| formula | space group | case | theory | result | measured |
|---|---|---|---|---|---|
| TaVAl6 | Cmmm | +2% biaxial strain in the (010) plane | vdW-DF-cx | density of states within about 0.4 eV of the Fermi energy 0.255 states/eV per atom | - |
| cadmium gadolinium oxide CdGd$_{3}$O | R-3m | [0001] axis strained uniaxially by -2% | r2SCAN meta-GGA | density of states within about 0.4 eV of the Fermi energy 0.642 states/eV per atom; max. atomic spin moment m$_{s}$ 7.099 μ_B; strain energy 3.204 meV per atom; uniaxial normal stress (compression negative) -2.307 GPa | - |
| intermetallic LaY$_{5}$Bi$_{6}$ | C2/m | [100] axis strained uniaxially by -2.4% | WC | density of states within about 0.4 eV of the Fermi energy 0.181 states/eV per atom | - |
| Hf7AlC2N2 | Pmm2 | -1.5% biaxial strain in the (001) plane | DFT-LDA | density of states within about 0.4 eV of the Fermi energy 0.490 states/eV per atom | - |
| intermetallic IrCo$_{2}$Pd$_{2}$ | P4/n | - | GGA-PBEsol | density of states within about 0.4 eV of the Fermi energy 1.290 states/eV per atom; spin polarization P close to the Fermi level -13.13 %; max. atomic spin moment m$_{s}$ 1.647 μ_B | - |
| hafnium aluminum oxide Hf$_{2}$AlO$_{5}$ | Cmcm | - | r2SCAN meta-GGA | density of states within about 0.4 eV of the Fermi energy 0.177 states/eV per atom | - |
| TiMo$_{3}$SSe$_{7}$ | Cm | at 4 gigapascals | r2SCAN+rVV10 | density of states within about 0.4 eV of the Fermi energy 0.289 states/eV per atom | - |
| tantalum tungsten selenide TaW$_{3}$Se$_{8}$ | P-6m2 | +1.6% biaxial (0001) strain at constant perpendicular cell length | DFT-LDA | density of states within about 0.4 eV of the Fermi energy 0.206 states/eV per atom | - |
| ZrSiSe$_{4}$ | I4$_{1}$/a | - | DFT-LDA | density of states within about 0.4 eV of the Fermi energy 0.195 states/eV per atom | - |
| ZnV2O4 | I41/amd | +3% biaxial strain in the (001) plane | GGA-PBEsol | density of states within about 0.4 eV of the Fermi energy 0.696 states/eV per atom; max. atomic spin moment m$_{s}$ 1.523 μ_B; strain energy 13.46 meV per atom; average in-plane stress (σ$_{xx}$ + σ$_{yy}$)/2 (tensile > 0) 6.926 GPa | unstrained ZnV2O4 (I41/amd): ordered moment 0.65 μB (for V, 1.8 K, neutron powder diffraction) |
| Mn2Pd3Al | P4mm | spins alternating (110) planes | r2SCAN meta-GGA | density of states within about 0.4 eV of the Fermi energy 0.477 states/eV per atom; max. atomic spin moment m$_{s}$ 4.130 μ_B | - |
| intermetallic Zr$_{4}$NiGa | P4/mcc | - | HSE06 hybrid DFT | density of states within about 0.4 eV of the Fermi energy 0.854 states/eV per atom | - |